DFT results

formula  symmetry  case  measured  theory  remark  result
zinc-blende GaN  F-43m  -  band gap = 3.23 eV (zincblende, direct, modulated photoreflectance)  HSE06+D3(BJ)  -  theoretical smallest direct gap 3.048 eV
Sn3Si5  Cmm2  ε_[100] = -1%, uniaxial  -  GFN1-xTB (tight binding)  -  volume 24.5 Å³/atom
Hf4NbN5  Immm  -  -  DFT (PBEsol)  -  density 13.05 g/cm³; mean distance to the nearest neighbour 2.219 Å; lattice constant a 3.156 Å; lattice constant b 4.475 Å; lattice constant c 15.80 Å; mean distance from the Hf site to its 6 nearest neighbours 2.233 Å
theta-CuGa2  P4/mmm  +1% uniaxial strain along [110]  unstrained CuGa2 (P4/mmm): volume = 15.59 Å³/atom (diffraction)  DFT (LDA)  -  volume 14.8 Å³/atom
MgZrO3  Cmcm  -  -  HSE06@PBE  -  theoretical band gap 4.73 eV
Sr2TiNbO6  P4/mmm  -  -  LAK  -  density of states within about 0.2 eV of the Fermi level 0.214 states/eV per atom
GeSiO4  I41md  +1% uniaxial strain along [110]  -  DFT (PBEsol)  -  mean electron mass 0.34 m_e
ε-Fe  -  +0.75% biaxial strain parallel to (10-10)  -  DFT (LDA)  doubtful  density of states within about 0.2 eV of the Fermi level 1.278 states/eV per atom; mean Fermi velocity 3.606 10⁵ m/s